r2SCAN meta-GGA predicts that Ti₂TaMo₅ (P4₂/mmc) has an a-axis lattice constant of 6.335 Å, a cell parameter along the c axis of 6.344 Å, a density ρ of 9.867 g/cm^3 and a mean nearest-neighbour (NN) spacing of 2.741 Å.
r2SCAN meta-GGA predicts that ordered Sn₀.₄Ge₀.₆Se (Immm) (biaxially strained by +3% in the (001) plane) has an a-axis lattice constant of 4.195 Å, a unit-cell edge length b of 5.971 Å, a cell parameter along the c axis of 20.16 Å, a density ρ of 5.592 g/cm^3, a mean nearest-neighbour (NN) spacing of 2.871 Å and a shortest bond length from Ge to its first coordination sphere of 2.840 Å.
DFT (PBEsol) predicts that RbNa₂Cu₃P₂ (R3̄m) has an a-axis lattice constant of 5.300 Å, a cell parameter along the c axis of 19.65 Å, a density ρ of 4.001 g/cm^3 and a mean nearest-neighbour (NN) spacing of 2.598 Å.
r2SCAN meta-GGA gives Ag6Si2O7 (P2/c) (-1.5% uniaxial strain along [010]) an a-axis lattice constant of 7.990 Å, a unit-cell edge length b of 5.208 Å, a cell parameter along the c axis of 10.64 Å, a density ρ of 6.754 g/cm^3, a mean nearest-neighbour (NN) spacing of 1.875 Å and a shortest bond length from Ag to its first coordination sphere of 2.180 Å. Measurements on unstrained Ag6Si2O7 (monoclinic, P2/c) find a density of 6.58 g/cm³ (single crystal).
r2SCAN meta-GGA gives PtS (P42/mmc) an a-axis lattice constant of 3.496 Å, a cell parameter along the c axis of 6.112 Å, a density ρ of 10.10 g/cm^3, a mean nearest-neighbour (NN) spacing of 2.322 Å and a minimum Pt–neighbor distance d_min of 2.322 Å. Experimentally, it has a = 3.47, c = 6.11 Å (cooperite, tetragonal) and a density of 10.25 g/cm³.
r2SCAN meta-GGA gives SrCaMg₂Zn₂Ge₄ (C222) (uniaxial [001] strain of +2%) an a-axis lattice constant of 6.113 Å, a unit-cell edge length b of 11.07 Å, a cell parameter along the c axis of 6.285 Å, a density ρ of 4.665 g/cm^3, a mean nearest-neighbour (NN) spacing of 2.736 Å and a shortest bond length from Ca to its first coordination sphere of 3.308 Å.
r2SCAN meta-GGA gives ordered Ta₂.₅Nb₀.₅S₄ (Pm) (at 1.5 gigapascals) an a-axis lattice constant of 9.575 Å, a unit-cell edge length b of 3.342 Å, a cell parameter along the c axis of 9.583 Å, a density ρ of 7.838 g/cm^3, a mean nearest-neighbour (NN) spacing of 2.470 Å and a shortest bond length from Ta to its first coordination sphere of 2.449 Å.
DFT (PBEsol) gives ScTiFe₂C (P4/mmm) an a-axis lattice constant of 3.842 Å, a cell parameter along the c axis of 4.084 Å and a mean bond length between the Ti site and its 2 nearest neighbours of 2.042 Å.
DFT (PBEsol) predicts that Co₄Pt₄Ni (I4/mmm) has an a-axis lattice constant of 7.923 Å, a cell parameter along the c axis of 3.638 Å, a density ρ of 15.63 g/cm^3 and a mean nearest-neighbour (NN) spacing of 2.521 Å.
r2SCAN meta-GGA gives RuCo₂NiAl₂ (P3m1) (at 2.5 gigapascals) an a-axis lattice constant of 4.045 Å, a cell parameter along the c axis of 4.957 Å, a density ρ of 7.840 g/cm^3, a mean nearest-neighbour (NN) spacing of 2.441 Å, a shortest bond length from Al to its first coordination sphere of 2.462 Å and a longest center-to-vertex distance in the Al coordination polyhedron of 2.833 Å.
r2SCAN meta-GGA predicts that Ag3Ni4Si (P4/mmm) (at 9 GPa) has an a-axis lattice constant of 2.702 Å, a cell parameter along the c axis of 13.57 Å, a density ρ of 9.832 g/cm^3, a mean nearest-neighbour (NN) spacing of 2.502 Å and a mean bond length between the Ag site and its 12 nearest neighbours of 2.664 Å.
HSE06 hybrid DFT predicts that ScPb₂TaO₆ (I4/m) has an a-axis lattice constant of 5.708 Å, a cell parameter along the c axis of 8.189 Å, a density ρ of 9.165 g/cm^3 and a mean nearest-neighbour (NN) spacing of 2.131 Å.
r2SCAN+D3(BJ) predicts that C2H6Hg2O6S2 (C2/c) (at 6 GPa) has an a-axis lattice constant of 14.08 Å, a unit-cell edge length b of 7.738 Å, a cell parameter along the c axis of 8.449 Å, a density ρ of 5.290 g/cm^3, a mean nearest-neighbour (NN) spacing of 1.387 Å and a ΔV/V_0 of -16.40 %.
DFT (PBEsol) predicts that Rh₄NiCu₅ (P3m1) (biaxially strained by -1% in the (0001) plane) has an a-axis lattice constant of 2.581 Å, a cell parameter along the c axis of 21.16 Å, a density ρ of 10.72 g/cm^3, a mean nearest-neighbour (NN) spacing of 2.540 Å, a shortest bond length from Rh to its first coordination sphere of 2.541 Å and a longest center-to-vertex distance in the Rh coordination polyhedron of 2.661 Å.
r2SCAN meta-GGA gives Cu₇PtAu (Imm2) (biaxially strained by +1.6% in the (100) plane) an a-axis lattice constant of 2.680 Å, a unit-cell edge length b of 8.028 Å, a cell parameter along the c axis of 10.81 Å, a density ρ of 11.95 g/cm^3, a mean nearest-neighbour (NN) spacing of 2.553 Å and a shortest bond length from Au to its first coordination sphere of 2.663 Å.
HSE06 hybrid DFT predicts that MgCuInTe3 (Cm) has an a-axis lattice constant of 14.84 Å, a unit-cell edge length b of 4.479 Å, a cell parameter along the c axis of 6.321 Å, a density ρ of 5.113 g/cm^3, a mean nearest-neighbour (NN) spacing of 2.673 Å and a lattice angle β of the conventional cell of 115.2 degrees.
r2SCAN+rVV10 gives CaSnCl₄ (C2/m) (biaxially strained by +2.4% in the (100) plane) an a-axis lattice constant of 13.23 Å, a unit-cell edge length b of 4.230 Å, a cell parameter along the c axis of 7.438 Å, a density ρ of 2.877 g/cm^3, a mean nearest-neighbour (NN) spacing of 2.781 Å and a shortest bond length from Ca to its first coordination sphere of 2.756 Å.
r2SCAN+D3(BJ) gives 6R-tantalum(IV) selenide (R3m) (at 4.5 gigapascals) an a-axis lattice constant of 3.412 Å, a cell parameter along the c axis of 36.05 Å, a density ρ of 9.291 g/cm^3, a mean nearest-neighbour (NN) spacing of 2.568 Å, a shortest bond length from Se to its first coordination sphere of 2.567 Å and a longest center-to-vertex distance in the Se coordination polyhedron of 2.574 Å. Experimentally, TaSe2 (6R, R3m) at ambient pressure has a = 3.456 Å. Experimentally, TaSe2 (α) at ambient pressure has a density of 8.6 g/cm³.
r2SCAN+rVV10 gives SnSb₂Te₄ (R3̄m) (at 3 gigapascals) an a-axis lattice constant of 4.269 Å, a cell parameter along the c axis of 40.56 Å, a density ρ of 6.792 g/cm^3, a mean nearest-neighbour (NN) spacing of 3.023 Å, a shortest bond length from Sn to its first coordination sphere of 3.084 Å and a longest center-to-vertex distance in the Sn coordination polyhedron of 3.084 Å. Experimentally, SnSb2Te4 (trigonal layered R-3m) at ambient pressure has a = 4.304, c = 41.739 Å (300 K, hexagonal setting, powder X-ray diffraction). Experimentally, SnSb2Te4 (trigonal, R-3m) at ambient pressure has a density of 6.493 g/cm³ (calculated from lattice parameters).
r2SCAN meta-GGA gives ordered Cd₀.₅Zn₀.₅O (I4̄2d) an a-axis lattice constant of 4.884 Å, a cell parameter along the c axis of 9.366 Å, a density ρ of 6.238 g/cm^3 and a mean nearest-neighbour (NN) spacing of 2.034 Å.
DFT (PBEsol) gives FePd₂Ni (P2/m) an a-axis lattice constant of 4.497 Å, a unit-cell edge length b of 2.671 Å, a cell parameter along the c axis of 4.611 Å, a density ρ of 10.47 g/cm^3, a mean nearest-neighbour (NN) spacing of 2.604 Å and a lattice angle β of the conventional cell of 110.3 degrees.
r2SCAN meta-GGA gives PdO₂F (C222₁) (biaxially strained by +3% in the (010) plane) an a-axis lattice constant of 5.807 Å, a unit-cell edge length b of 6.374 Å, a cell parameter along the c axis of 5.217 Å, a density ρ of 5.415 g/cm^3, a mean nearest-neighbour (NN) spacing of 1.673 Å and a shortest bond length from O to its first coordination sphere of 1.310 Å.
r2SCAN+D3(BJ) predicts that C₁₂H₁₂N₂Te₂ (P1̄) (uniaxial [001] strain of +1.2%) has an a-axis lattice constant of 6.736 Å, a unit-cell edge length b of 7.463 Å, a cell parameter along the c axis of 7.758 Å, a density ρ of 2.304 g/cm^3, a mean nearest-neighbour (NN) spacing of 1.218 Å and a shortest bond length from H to its first coordination sphere of 1.081 Å.
DFT (PBEsol) gives PtNi (Pmmn) an a-axis lattice constant of 2.671 Å, a unit-cell edge length b of 3.688 Å, a cell parameter along the c axis of 5.250 Å, a density ρ of 16.30 g/cm^3, a mean nearest-neighbour (NN) spacing of 2.511 Å and a shortest bond length from Pt to its first coordination sphere of 2.511 Å.
r2SCAN meta-GGA predicts that Zr6TiV3Ag2 (I4mm) (remark: doubtful) has an a-axis lattice constant of 4.737 Å, a cell parameter along the c axis of 21.23 Å, a density ρ of 6.718 g/cm^3 and a mean nearest-neighbour (NN) spacing of 2.918 Å.
HSE06+D3 predicts that PF3 (Ama2) (remark: doubtful: two programs disagree under rev-vdW-DF2) has an a-axis lattice constant of 8.025 Å, a unit-cell edge length b of 8.136 Å and a cell parameter along the c axis of 4.471 Å.
r2SCAN+D3(BJ) gives PNO₂F₆ (C2/m) (remark: doubtful) an a-axis lattice constant of 8.563 Å, a unit-cell edge length b of 5.531 Å and a cell parameter along the c axis of 4.790 Å.
r2SCAN meta-GGA gives LaZn₃Al (I4mm) (uniaxial [110] strain of +1.6%) an a-axis lattice constant of 4.370 Å, a cell parameter along the c axis of 10.39 Å, a density ρ of 6.059 g/cm^3, a mean nearest-neighbour (NN) spacing of 2.687 Å, a shortest bond length from Al to its first coordination sphere of 2.511 Å and a longest center-to-vertex distance in the Al coordination polyhedron of 2.575 Å.
DFT (PBEsol) gives PtCo₄Ni₃ (Pmm2) an a-axis lattice constant of 2.525 Å, a unit-cell edge length b of 3.506 Å, a cell parameter along the c axis of 10.03 Å, a density ρ of 11.36 g/cm^3, a mean nearest-neighbour (NN) spacing of 2.418 Å and a shortest bond length from Pt to its first coordination sphere of 2.525 Å.
DFT (PBEsol) gives CoFe₂Si (Fm3̄m) an a-axis lattice constant of 5.515 Å, a density ρ of 7.870 g/cm^3 and a mean nearest-neighbour (NN) spacing of 2.388 Å. When it is measured, a = 5.64 Å (295 K, powder XRD with Si standard).
HSE06+D3 gives C₅H₆N₂O₄ (P1̄) an a-axis lattice constant of 3.658 Å, a unit-cell edge length b of 9.775 Å, a cell parameter along the c axis of 10.18 Å, a density ρ of 1.627 g/cm^3, a mean nearest-neighbour (NN) spacing of 1.105 Å and a shortest bond length from C to its first coordination sphere of 1.074 Å.
HSE06+D3 predicts that elemental nitrogen (C222₁) (at 0.5 gigapascals) (remark: doubtful: two programs disagree under rev-vdW-DF2) has an a-axis lattice constant of 3.971 Å, a cell parameter along the c axis of 6.440 Å and a ΔV/V_0 of -8.491 %.